Calculated properties

| Crystal | Space group | System | Functional | Remark | V/N [Å³ per atom] | measured |
|---|---|---|---|---|---|---|
| Zn₄HgS₃Se₂ | I4̄m2 | - | DFT (r2SCAN) | - | 22 | - |
| NbHfS₃Te | P3m1 | under uniaxial strain of -0.75% in the [11̄00] direction | r2SCAN+rVV10 | - | 23 | - |
| NbZrO₄ | R3̄m | - | DFT-LDA | - | 10 | - |
| Au₂Pd₉Cr | I4/mmm | - | DFT (r2SCAN) | - | 15 | - |
| HfSi4C4Sn | Cm | +3% biaxial strain in the (001) plane | DFT (PBEsol) | - | 14 | - |
| Ga₃Na₄Ge | Pmm2 | - | PET-OMAD-S (machine-learned potential) | - | 26 | - |
| LiRh₇ | Fm3̄m | - | DFT (r2SCAN) | - | 13 | - |
| C12H4F4Br2O2 | P-1 | - | optPBE-vdW | - | 13 | - |
| FeCuBr₂I₂ | P1 | biaxial ε_∥ = -1%, (010) plane | PET-OMat-S (machine-learned potential) | - | 35 | - |
| InTi₂N MAX phase | - | under uniaxial strain of -0.8% in the [11̄00] direction | DFT (PBEsol) | - | 14 | - |
| C12H14N4O6Zn | P-1 | at 1 GPa | HSE06+D3(BJ) | - | 9 | C12H14N4O6Zn (P-1) at ambient pressure: volume 10.34 Å³/atom (273 K, diffraction) |
| Al₃PtNi₂ | P3m1 | - | AM05 | - | 13 | - |
| rock-salt CdS | Fm-3m | - | hybrid DFT (HSE06) | - | 20 | CdS (F-43m): volume 24.81 Å³/atom (diffraction) |
| Zr₄Sr₃BaO₁₂ | P4̄2m | - | DFT (r2SCAN) | - | 14 | - |
| CuNiLaSi₂ | P4/nmm | biaxial ε_∥ = +1.5%, (001) plane | DFT (PBEsol) | - | 16 | - |
| C6H6In2F2S4 | P-1 | at 1 GPa | rVV10 | - | 14 | - |
| Au₃Nb₄ | P6/mmm | - | hybrid DFT (HSE06) | - | 18 | - |
| CsKGe₂Bi₂ | P3m1 | - | DFT (r2SCAN) | - | 36 | - |
| LiAg2 | Fd-3m | - | DFT-LDA | - | 18 | - |
| TiZrSe₃Te | Cm | - | r2SCAN+rVV10 | - | 25 | - |
| V₂TaHfO₆ | R3 | under an applied pressure of 15 GPa | DFT (PBEsol) | - | 10 | - |
| wurtzite-stannite ZnCu₂SiSe₄ | - | - | DFT (r2SCAN) | - | 21 | - |
| Cu₃Mo | P6₃/mmc | - | MACE-MPA-0 (machine-learned potential) | - | 13 | - |
| In6GaP6Sb | R3m | - | PET-OMAD-S (machine-learned potential) | - | 26 | - |
| SiF₂O₃S₂ | P3₁21 | - | rev-vdW-DF2 | - | 16 | - |
| CuAuBrI | P3m1 | - | WC | - | 28 | - |
| C₆H₆N₄O₂ | P1̄ | under an applied pressure of 4 GPa | r2SCAN+D3(BJ) | doubtful: the cell isn't fully relaxed | 8 | C6H6N4O2 (P-1) at ambient pressure: volume 9.31 Å³/atom (153 K, diffraction) |
| GaCo₂Nb₂Sb | I4̄2d | - | DFT (r2SCAN) | - | 16 | - |
| Ni₂B | P6₃/mmc | - | DFT (PBEsol) | - | 9 | Ni2B (I4/mcm): volume 8.82 Å³/atom (diffraction) |
| CoRu₅W₂ | Amm2 | - | DFT (r2SCAN) | - | 14 | - |
| Ga4SbBi3 | P-43m | - | DFT (PBEsol) | - | 31 | - |
| Au2In | C2/m | - | DFT (r2SCAN) | - | 19 | - |